Computed values

Compound	Symmetry	System	Method	Result	measured
Cd2ZnTe3	Cc	-	Boltzmann equation in r2SCAN+rVV10	relative coherence contribution to the lattice thermal conductivity at 300 K (BTE, r2SCAN) 3.04 %; lattice thermal conductivity anisotropy ratio κ_max/κ_min at 300 K (BTE, r2SCAN) 1.14; lattice thermal conductivity along the least conductive direction at 300 K (BTE, r2SCAN) 3.78 W/mK; mean phonon Γ/ω at 300 K (r2SCAN BTE) 1.87 %; lattice thermal conductivity (κxx + κyy + κzz)/3 at 300 K (r2SCAN, BTE) 3.97 W/mK	-
CuPt-ordered Ga0.5Al0.5As	R3m, no. 160	-	HSE06 with spin-orbit coupling	calculated energy band gap 1.66 eV	-
ErNi3Al9	R32	(01-12) surface, no spin	r2SCAN	specific surface energy 1.84 J/m2	-
hexagonal Ba3Sb2P	P-62m, no. 189	-	AMSET without the carriers' screening of phonons (r2SCAN's bands fitted to HSE06's, with spin-orbit coupling)	electron mobility at 600 K (AMSET) 51 cm2/V·s; AMSET-calculated power factor (PF) at 600 K, maximised over electron concentration 17.6 μW/(cm K²); AMSET-predicted Seebeck coefficient α at 600 K for 10¹⁹ cm⁻³ electron doping -331 μV/K; ZT at optimal n-type doping (T = 600 K, assumed κL) 0.58; AMSET-calculated n-type mobility at 600 K along the axis with the second-highest mobility 3 cm2/V·s; inverse electron lifetime due to polar phonons in the impurity-free crystal at 600 K 129.6 per ps	-
orthorhombic BBN	Fmm2, no. 42	-	HSE06	crystal density 7.26 g/cm3; energy relative to the most stable decomposition products 2 meV atom⁻¹	-
zinc-blende boron monophosphide	F-43m, no. 216	-	HSE06	cell volume per atom 11.6 Å³/atom	volume = 11.68 Å³/atom (diffraction)
orthorhombic Ni3O5H4	Pnma, no. 62	-	r2SCANh	calculated energy band gap 2.49 eV	-
pyrochlore gadolinium hafnate	-	-	HSE06	calculated lowest direct bandgap 5.04 eV	-
tetragonal AlCd2AgSe4	I-42m, no. 121	-	HSE06	calculated lowest direct bandgap 1.82 eV	-
tetragonal BeZnTe2	I-42d, no. 122	-	an independent-particle absorption spectrum (r2SCAN, shifted to HSE06's gap)	calculated offset of the absorption edge above Eg 0.90 eV; optical anisotropy Δn (589 nm) 0.042; index of refraction at 589 nm 2.88	-
monoclinic ZrO2	P21/c	-	Boltzmann equation in r2SCAN	relative coherence contribution to the lattice thermal conductivity at 300 K (BTE, r2SCAN) 4.36 %; lattice thermal conductivity anisotropy ratio κ_max/κ_min at 300 K (BTE, r2SCAN) 1.34; lattice thermal conductivity along the least conductive direction at 300 K (BTE, r2SCAN) 8.69 W/mK; mode-averaged phonon linewidth normalized by frequency at 300 K with the r2SCAN meta-GGA 1.6 %; lattice thermal conductivity (κxx + κyy + κzz)/3 at 300 K (r2SCAN, BTE) 10.26 W/mK	thermal conductivity = 7.1 W/(m K) (monoclinic, ceramic, 298 K, undoped)
SrNiSi	P-6m2	-	r2SCAN	heat of formation -0.42 eV/atom	-
trigonal Sc4Rb2O7	P-31m, no. 162	-	r2SCAN	magnetization M 0.00 μ_B/atom	-
rhombohedral Mn3NiMgO8	R-3m, no. 166	temperature: 300, mass of: Ni, mass: 200.0	Boltzmann equation in the hybrid HSE06, with Ni's mass set to 200	average phonon linewidth-to-frequency ratio at 300 K from the HSE06 Boltzmann transport equation with the mass of one element altered 1.04 %; κC/(κP + κC) at T = 300 K (phonon BTE, HSE06, mass substitution on one element) 2.95 %; four-phonon scattering fraction for heat-carrying phonons at 300 K (BTE, HSE06, one element's mass changed) 5.0 %; MFP above which phonons carry half of the heat at 300 K (HSE06 Boltzmann transport, mass of one element altered) 37.4 nm	-
c-diindium trioxide	-	-	HSE06	calculated lowest direct bandgap 2.63 eV; crystal density 7.07 g/cm3; energy relative to the most stable decomposition products -533 meV atom⁻¹	optical gap = 3.75 eV (undoped), density = 7.18 g/cm³ (bcc)
cubic strontium titanium trioxide	Pm-3m, no. 221	-	TASK	calculated min. direct gap minus Eg (TASK mGGA) 0.36 eV	-
tetragonal Sn3NiSr	I4mm, no. 107	-	r2SCAN	heat of formation -0.44 eV/atom	-
trigonal SbTe2Se6	P-31m, no. 162	-	r2SCAN+rVV10	rigidity modulus 15 GPa; Young's modulus 39 GPa	-
BiVO4	Pnna	-	r2SCAN+rVV10	crystal density 7.07 g/cm3; energy relative to the most stable decomposition products 63 meV atom⁻¹; cohesive energy per atom 5.26 eV/atom	BiVO4 (pucherite, Pbcn): density = 6.69 g/cm³
ZnSc2O4	Fd-3m	-	r2SCAN	heat of formation -3.18 eV/atom	-
K2Se2O7	C2/c	-	HSE06+D3	calculated lowest direct bandgap 5.64 eV; crystal density 3.28 g/cm3; energy relative to the most stable decomposition products -24 meV atom⁻¹	-
orthorhombic PdY3O	Cmcm, no. 63	-	r2SCAN	rigidity modulus 34 GPa; Young's modulus 90 GPa	-
rhombohedral In2CaN2	R-3m, no. 166	-	HSE06	calculated energy band gap 1.31 eV	-
tetragonal Be2Y2SiO7	P-421m, no. 113	-	r2SCAN	crystal density 4.42 g/cm3; energy relative to the most stable decomposition products -18 meV atom⁻¹; cohesive energy per atom 6.81 eV/atom	density = 4280 kg/m³